B2AsP [P-4m2] was studied in DFT (r2SCAN), where its volume equals 13 Å³ per atom. Within DFT-PBEsol, NaAcSbH [P-6m2] (+1% [0001] uniaxial strain) is found to have a volume of 23 Å³ per atom. SrMgGa2 [Fm-3m] was studied in TPSS, where its volume equals 24 Å³ per atom. Within PBEsol+D3(BJ), wurtzite indium monobismuthide is found to have a volume of 36 Å³ per atom. Measurements on InBi (P4/nmm) find a volume of 29.88 Å³/atom (diffraction). NaBaSF [P4/nmm] was studied in TM, where its volume equals 22 Å³ per atom. Within r²SCAN+D3(BJ), LuWO4 [P2/c] (+2.4% biaxial strain in the (010) plane) is found to have a volume of 12 Å³ per atom. Within DFT (r2SCAN), CaMgSe2 [P4/mmm] (biaxially strained by -1.5% in the (100) plane) is found to have a volume of 23 Å³ per atom. Within hybrid DFT (HSE06), Zr2Co3Al [R-3m] is found to have a volume of 14 Å³ per atom. Within hybrid DFT (HSE06), Fr2NbSeCl5 [I4mm] is found to have a volume of 35 Å³ per atom. VCrB [Ima2] was studied in PET-OMat-S (machine-learned potential), where its volume equals 10 Å³ per atom. Within SevenNet-l3i5 (machine-learned potential), Cs3O4F [I4/mmm] is found to have a volume of 26 Å³ per atom. Within DFT (r2SCAN), Al2VAsO8 [F-43m] is found to have a volume of 11 Å³ per atom. HfGeN2O [I4mm] was studied in SCAN+rVV10, where its volume equals 15 Å³ per atom. Sc6Al2CO [Fm-3m] was studied in DFT (r2SCAN), where its volume equals 17 Å³ per atom. Ga2AlB2N5 [R3m] was studied in HISS, where its volume equals 9 Å³ per atom. Within hybrid DFT (HSE06), delafossite silver indium oxide (-2.4% [1-100] uniaxial strain) is found to have a volume of 15 Å³ per atom. In experiments on unstrained AgInO2 (R-3m), the volume is 14.63 Å³/atom (diffraction).